IrSnSe (#14)
functional: r2SCAN
lattice constant a: 6.439 Å
lattice constant b: 6.377 Å
lattice constant c: 6.472 Å

Hf3Zr2CN4 (#107)
functional: r2SCAN
lattice constant a: 3.235 Å
lattice constant c: 22.89 Å

silica (#5), Sb atom occupying a Si lattice site (site 4 of 4), 5% Sb doping
functional: PBEsol
lattice constant a: 7.841 Å
lattice constant b: 11.97 Å
lattice constant c: 4.916 Å
mean distance from the doped site to its 4 nearest neighbours: 1.971 Å
change in volume per atom: 1.814 %

Ti5Co3 (#123)
functional: PBEsol
lattice constant a: 2.957 Å
lattice constant c: 12.34 Å

Mn2Pd5Cu (#139), Ni atom occupying a Cu lattice site, substitution level 1/4
functional: r2SCAN
lattice constant a: 5.545 Å
lattice constant c: 7.505 Å
mean distance from the doped site to its 12 nearest neighbours: 2.725 Å
change in volume per atom: -0.175 %

V3Ru2Fe2, (0001) film, about 12 Å thick (on the ordered crystal's own axes)
functional: PBEsol
remark: doubtful
lattice constant a: 4.107 Å
mean distance to the nearest neighbour: 2.385 Å
height between the outermost atoms: 10.35 Å

Zn2Ti3O8 (C2/m)
functional: r2SCAN
lattice constant a: 10.19 Å
lattice constant b: 6.000 Å
lattice constant c: 5.073 Å

Ti4AgCu3Al4 (#38)
functional: r2SCAN
lattice constant a: 8.140 Å
lattice constant b: 5.098 Å
lattice constant c: 8.715 Å

Sc3Co2In4 (#174)
functional: r2SCAN
lattice constant a: 7.699 Å
lattice constant c: 3.353 Å

CdZn5S5Se (#8)
functional: r2SCAN
lattice constant a: 17.01 Å
lattice constant b: 3.878 Å
lattice constant c: 7.828 Å

IrPdCo2Si2 (P4mm)
functional: r2SCAN
lattice constant a: 3.529 Å
lattice constant c: 5.998 Å
density: 10.51 g/cm³
mean distance to the nearest neighbour: 2.321 Å
mean distance from Co to its 8 nearest neighbours: 2.401 Å

Si4Ge3Sn (#25)
functional: r2SCAN
lattice constant a: 4.002 Å
lattice constant b: 8.016 Å
lattice constant c: 5.655 Å

Ta3AlC2 MAX phase, vanadium atom occupying a Ta lattice site (3-fold site), substitution level 1/24
functional: r2SCAN
lattice constant a: 3.082 Å
lattice constant c: 19.15 Å
mean distance from the doped site to its 3 nearest neighbours: 2.099 Å
change in volume per atom: -0.606 %

Mg3Cd2Zn3O8 (Pm), In substituting for Zn (site 3 of 3), 1 in 6
functional: r2SCAN
lattice constant a: 5.774 Å
lattice constant b: 3.343 Å
lattice constant c: 10.85 Å
mean distance from the doped site to its 4 nearest neighbours: 2.078 Å
change in volume per atom: 1.943 %

1T-platinum disulfide, Pb atom occupying a Pt lattice site, substitution level 1/9
functional: r²SCAN+rVV10
lattice constant a: 3.575 Å
lattice constant c: 5.310 Å
mean distance from the doped site to its 6 nearest neighbours: 2.637 Å
change in volume per atom: 4.962 %

Ti2Cr2AlC3 MAX phase
functional: r2SCAN
lattice constant a: 3.003 Å
lattice constant c: 22.72 Å

InGa3Se2S2 (#164), Ge atom occupying a Ga lattice site (next to 1 Ga and 3 Se), substitution level 1/18
functional: r²SCAN+D3(BJ)
lattice constant a: 3.736 Å
lattice constant c: 32.11 Å
mean distance from the doped site to its 4 nearest neighbours: 2.531 Å
change in volume per atom: 0.413 %

Fe2Pt3Ni3 (#22)
functional: r2SCAN
lattice constant a: 7.569 Å
lattice constant b: 7.569 Å
lattice constant c: 14.44 Å

tetragonal barium peroxide (#139), Sc atom occupying a Ba lattice site, 8.33% Sc doping
functional: HSE06
lattice constant a: 3.807 Å
lattice constant c: 6.795 Å
mean distance from the doped site to its 10 nearest neighbours: 2.521 Å
change in volume per atom: -0.870 %

Co2MoSi3 (R3m), Sb substituting for Si (site 1 of 3), 1 in 12
functional: r2SCAN
lattice constant a: 3.844 Å
lattice constant c: 19.23 Å
mean distance from the doped site to its 10 nearest neighbours: 2.665 Å
change in volume per atom: 2.995 %

AlB2-type tantalum diboride, Sb atom occupying a Ta lattice site, 12.5% Sb doping
functional: r2SCAN
lattice constant a: 3.096 Å
lattice constant c: 3.426 Å
mean distance from the doped site to its 12 nearest neighbours: 2.525 Å
change in volume per atom: 4.058 %

tetragonal zircon BVO
functional: r2SCAN
lattice constant a: 7.304 Å
lattice constant c: 6.441 Å
observed: a = 7.307, c = 6.466 Å

Mo2STe3 (#31)
functional: r²SCAN+rVV10
lattice constant a: 3.444 Å
lattice constant b: 5.954 Å
lattice constant c: 13.97 Å
density: 7.037 g/cm³
mean distance to the nearest neighbour: 2.563 Å
mean distance from Te to its 3 nearest neighbours: 2.718 Å

Cu5SnAs (#123), Ge atom occupying an As lattice site, substitution level 1/4
functional: r2SCAN
lattice constant a: 4.045 Å
lattice constant c: 6.206 Å
mean distance from the doped site to its 8 nearest neighbours: 2.426 Å
change in volume per atom: -0.430 %

zinc-blende CdSe (F-43m)
functional: PBEsol
lattice constant a: 6.082 Å
observed: a = 6.05 Å (sphalerite, 298 K)

CdHgS2 (P-4m2)
functional: HSE06
lattice constant a: 4.178 Å
lattice constant c: 11.79 Å
density: 6.085 g/cm³
mean distance to the nearest neighbour: 2.554 Å
shortest distance between two atoms: 2.549 Å

InGa5Te4S2 (#8), I atom occupying a Te lattice site (site 3 of 4), 8.33% I doping
functional: r²SCAN+D3(BJ)
lattice constant a: 17.39 Å
lattice constant b: 3.984 Å
lattice constant c: 10.54 Å
mean distance from the doped site to its 3 nearest neighbours: 2.905 Å
change in volume per atom: 1.254 %

RhPt8 (#139)
functional: r2SCAN
lattice constant a: 8.332 Å
lattice constant c: 3.920 Å
density: 20.30 g/cm³
mean distance to the nearest neighbour: 2.758 Å
mean distance from Pt to its 12 nearest neighbours: 2.777 Å

Pt9NiSi5 (#119)
functional: PBEsol
lattice constant a: 3.922 Å
lattice constant c: 29.25 Å

PuIr2Si2 (#129)
functional: PBEsol
remark: not the ground state
lattice constant a: 4.089 Å
lattice constant c: 9.840 Å

SrCa2Ga2 (#127), K atom occupying a Sr lattice site, substitution level 1/6
functional: r2SCAN
lattice constant a: 8.328 Å
lattice constant c: 4.349 Å
mean distance from the doped site to its 4 nearest neighbours: 3.442 Å
change in volume per atom: 0.252 %

Ga4PAs3 (#115), Te atom occupying a P lattice site, substitution level 1/4
functional: r2SCAN
lattice constant a: 4.023 Å
lattice constant c: 11.30 Å
mean distance from the doped site to its 4 nearest neighbours: 2.692 Å
change in volume per atom: 3.490 %